Q: What does HSE06 give for AsP2Sr3 in P-62m?
A: The calculated minimum vertical gap between the valence and conduction bands is 1.79 eV.

Task: estimate the r²SCAN result for Ce3Pt3Sb4 in I-43d.
Answer: modulus of elasticity in shear 48 GPa and Young's modulus 126 GPa

Task: estimate the strained cells' levels (r2SCAN, without spin-orbit coupling) result for CuGaSSe in Cc (temperature: 300, bands: hse06, carriers: electrons, doping: 19).
Answer: conduction-band deformation potential 6.8 eV

Task: estimate the r²SCAN result for H4MgSr in Cmc21.
Answer: volumetric mass density 2.59 g/cm3, decomposition energy (negative if stable) -6 meV/atom and cohesion energy 2.63 eV per atom

As measured, Cd4Te5Zn (alloy, F-43m) has a band gap of 1.57 eV (300 K, optical transmission cut-on).
Q: What does HSE06+D3 give for Cd4Te5Zn in R3m?
A: The calculated energy gap is 1.7 eV.

Q: What does r2SCAN+U give for F5Mn3O in C2/m?
A: The net magnetic moment μ is 0.0 μ_B/atom.

Q: What does r²SCAN give for Ca3GdTe4 in R-3m?
A: The atomic volume is 32 A^3/atom.

Task: estimate the r²SCAN result for RbNa2NbO4 in P21/m.
Answer: atomic volume 17 A^3/atom